Simulation summary

BeLi4Cl6 in Cc / r2SCAN / electron mass (at 7° from [10−1]): 0.52 m_e / electron mass (across that direction): 0.53 m_e
FeMn2 in Cm / r2SCAN / states at the Fermi level: 0.55 per eV per atom
ZnTi3 in I4/mmm / r2SCAN / log moment slope with log volume: 5.56 / hydrostatic bulk modulus: 104 GPa
Tl2Zn(H2P2O7)2·2H2O in P-1 / r2SCAN + SOC / valence spin splitting: 0.00 meV / valence spin splitting coefficient α: 0.00 eV Å / conduction spin splitting: 0.00 meV / conduction spin splitting coefficient α: 0.00 eV Å
Rh2CaGeP in I4mm / r2SCAN / volume: 17 Å³/atom
TiFeLaSrO6 in F-43m / HSE06 / sizes of the largest moments within atomic spheres (Fe): 4.01 μB
Bi2Sn6Pd in P-62m / r2SCAN+rVV10 / mean Bader charge (Pd): -0.83 e / mean Bader charge (Sn): 0.15 e / mean Bader charge (Bi): -0.05 e
Al5AuNiLa in Imm2 / r2SCAN / interband ε2 (3 eV): 17 / interband ε2 (5 eV): 7.6
CuNi2Sc5 in I4/mcm / r2SCAN / nearest neighbours (Ni–Ni): 2.61 Å / nearest neighbours (Sc–Ni): 2.66 Å / nearest neighbours (Sc–Cu): 2.93 Å
TiInS2 in C2/m / r2SCAN / nearest neighbours (Ti–S): 2.43 Å / nearest neighbours (In–S): 3.19 Å
α-Bi2Mg3 / r2SCAN+rVV10 / bulk over shear modulus: 2.30 / longitudinal sound speed: 3.36 km/s / transverse sound speed: 1.76 km/s / mean sound speed: 1.97 km/s / Debye temperature: 194 K / minimum lattice thermal conductivity: 0.42 W/(m K) [measured: longitudinal speed of sound 3.12 km/s (polycrystal, resonant ultrasound spectroscopy), transverse speed of sound 1.522 km/s (polycrystal, resonant ultrasound spectroscopy), Debye temperature 175 K (single crystal, calorimetric, T^3 term of low-temperature heat capacity)]
NbZrFeCaO7 in C2/c / r2SCAN+U / formation energy: -3.1 eV/atom
B-type Eu2O3 / r2SCAN / mean Bader charge (Eu): 2.03 e / mean Bader charge (O): -1.35 e
ErCl3 in C2/m / r2SCAN+rVV10 / elastic constant (C11): 32.4 GPa / elastic constant (C12): 17.1 GPa / elastic constant (C13): 4.5 GPa / elastic constant (C22): 33.6 GPa / elastic constant (C23): 3.8 GPa / elastic constant (C33): 18.5 GPa
Cr3V3B4 in Amm2 / r2SCAN / reflectance (450 nm): 53 % / reflectance (550 nm): 54 % / reflectance (633 nm): 56 % / reflectance (650 nm): 56 %
CaCl2·6H2O in P321 / HSE06 / theoretical band gap: 6.5 eV
TiPbKCl6 in Cc / r2SCAN+U+rVV10 / electrons per atom (filled shells, K 3p): 6.0 / band centre from the valence band top (filled shells, K 3p): -12.87 eV / electrons per atom (filled shells, Pb 6s): 2.0 / band centre from the valence band top (filled shells, Pb 6s): -7.30 eV / electrons per atom (filled shells, Pb 6p): 1.2 / electrons per atom (filled shells, Ti 3d): 2.4
NiTa4P in I422 / r2SCAN / reflectance (450 nm): 51 % / reflectance (550 nm): 49 % / reflectance (633 nm): 51 % / reflectance (650 nm): 52 %
HoLiFr2Br6 in Fm-3m / r2SCAN+rVV10 shifted to the HSE06 gap / onset of direct absorption at 10 per μm: 5.77 eV / direct absorption at 589 nm: 0.00 per μm / efficiency of an ideal solar cell 0.5 μm thick by direct absorption: 0.0 %
FeLaBC in P4/nmm / r2SCAN / field gradient Vzz (La): 8.07 ×10²¹ V/m² / field gradient's asymmetry (La): 0.00 / quadrupole coupling size (La): 40.2 MHz / highest NQR line (La): 8.62 MHz / field gradient Vzz (Fe): 7.05 ×10²¹ V/m² / field gradient's asymmetry (Fe): 0.00
WCo3 in I4/mmm / r2SCAN / elastic constant (C11): 381 GPa / elastic constant (C12): 223 GPa / elastic constant (C13): 202 GPa / elastic constant (C33): 416 GPa / elastic constant (C44): 187 GPa / elastic constant (C66): 212 GPa
WTiCaO6 in P-31c / r2SCAN / bulk over shear modulus: 2.15 / longitudinal sound speed: 5.93 km/s / transverse sound speed: 3.18 km/s / mean sound speed: 3.55 km/s / Debye temperature: 454 K / minimum lattice thermal conductivity: 1.3 W/(m K)
Al5Ag2 in R-3m / r2SCAN / mean Bader basin volume (Ag): 19.5 Å³ / mean Bader basin volume (Al): 15.0 Å³
Al3O3(PO4) in R3m / GW (G0W0 from r2SCAN) / theoretical band gap: 9.0 eV